formula; symmetry; system; measured; method; remark; result
GeSi3O8; C2; -3% uniaxial strain along [001]; -; DFT-PBEsol; -; "distance from O to its farthest first-shell neighbor 1.744 Å; mean transverse strain ε_trans -0.128 %"
ordered Ge0.3Si0.7; Cm; biaxially strained by +2% in the (100) plane, cell otherwise fixed; -; GFN1-xTB (tight binding); -; "directional harmonic mean hole mass ⟨1/mh*⟩⁻¹ 0.235 m₀; strain energy 10.15 meV atom⁻¹; half-trace of the in-plane stress tensor (compression negative) 3.359 GPa"
RhO2; -; 2D slab, lattice fixed to that of PtO2; -; DFT-PBE; -; work function 7.2 eV
Al7Te10; R32; -1% biaxial strain parallel to (10-10); -; DFT-PBEsol; doubtful: the k-points may have missed a band edge, or a crossing of bands; theoretical band-gap energy 1.4 eV
lonsdaleite (C); P63/mmc; at 4 GPa; C (diamond, Fd-3m) at ambient pressure: electron mass = 0.386 m_e (single crystal, conductivity, time-resolved cyclotron resonance); DFT-PBEsol; -; conduction-band effective mass 0.37 m₀
PbBVO5; P31; -; -; PBE+U; -; cell volume per atom 14 Å³ per atom
CaAuNiP2; I-4m2; -; -; MACE-MPA-0 (machine-learned potential); -; "C11 104.8 GPa; C12 104.1 GPa; C13 89.03 GPa; C33 179.4 GPa; C44 -30.41 GPa"
In2PCl2I; -; sheet; -; DFT-PBEsol; -; VBM depth below vacuum 5.2 eV
rutile ZnF2; -; uniaxially strained by +3% along [001], zero transverse strain; unstrained ZnF2 (P42/mnm): band gap = 7.0 eV; GW (G0W0@PBE); -; theoretical minimum direct energy gap 6.814 eV
alpha-MgH2; -; -; volume = 10.27 Å³/atom (diffraction); DFT-PBE; -; cell volume per atom 10 Å³ per atom
AgInI2; I4/mcm; +2% biaxial strain in the (110) plane, other dimensions held; -; DFT-PBEsol; doubtful; "ε∞ (isotropic average) 7.874; isotropically averaged refractive index n(λ → ∞) 2.806"
W2Hf3C5; I-4m2; -; -; DFT-PBEsol; doubtful: the average over energy may be far from the value at the Fermi level itself, and can even change the other way; near-Fermi-level density of states (DOS, window half-width ≈ 0.2 eV) 0.357 states/eV per atom
SrCuSb; F-43m; -; -; DFT-r2SCAN; doubtful: the gap is so narrow that the bands may be inverted; conduction-band effective mass 0.35 m₀
Al3Co4; R-3m; lattice fixed to that of Fe3Co4; -; DFT-PBE; -; magnetic moment 0.2 μ_B/atom
delta-AuSn; P63/mmc; -; a = 4.32, c = 5.52 Å (NiAs type), density = 11.74 g/cm³ (δ, NiAs type); DFT-PBEsol; -; "a 4.336 Å; unit cell dimension c 5.539 Å; volumetric mass density 11.63 g cm⁻³; mean nearest-neighbour distance 2.815 Å"
Ru2CuAl6; C2/m; at p = 2.5 GPa; -; PET-OMAD-S (machine-learned potential); -; cell volume per atom 14 Å³ per atom
LiPbCoF6; P321; -; -; DFT-r2SCAN; -; magnetic moment 0.1 μ_B/atom
ordered Cd0.5Zn0.5SnO3; R3; -; -; DFT-r2SCAN; -; "a 5.412 Å; unit cell dimension c 14.47 Å; volumetric mass density 6.940 g cm⁻³; mean nearest-neighbour distance 2.065 Å; d_min(Sn–first shell) 2.037 Å; distance from Sn to its farthest first-shell neighbor 2.135 Å"
K4ZnSb2; C2221; -; -; WC; doubtful; directional harmonic mean hole mass ⟨1/mh*⟩⁻¹ 1.673 m₀
ordered InGa0.5Al0.5Se3; P-6m2; -; -; DFT-PBEsol; -; cell volume per atom 24 Å³ per atom
RuCo2NiSi8; Pmmm; biaxially strained by +1.5% in the (001) plane, cell otherwise fixed; -; DFT-PBEsol; -; "near-Fermi-level density of states (DOS, window half-width ≈ 0.4 eV) 0.370 states/eV per atom; half-trace of the in-plane stress tensor (compression negative) 5.646 GPa"
tetragonal BaTiO3; P4mm; +1% biaxial strain in the (001) plane; -; DFT-PBE; -; perpendicular strain ε⊥ along the (001) normal -1.631 %
CuPt-ordered In2PAs; R3m; +1.5% biaxial strain in the (10-10) plane; -; GFN1-xTB (tight binding); -; "strain energy 3.277 meV atom⁻¹; half-trace of the in-plane stress tensor (compression negative) 1.288 GPa"
B2 CsCl; -; -; band gap = 8.3 eV; GW (G0W0@PBE); -; theoretical band-gap energy 7.8 eV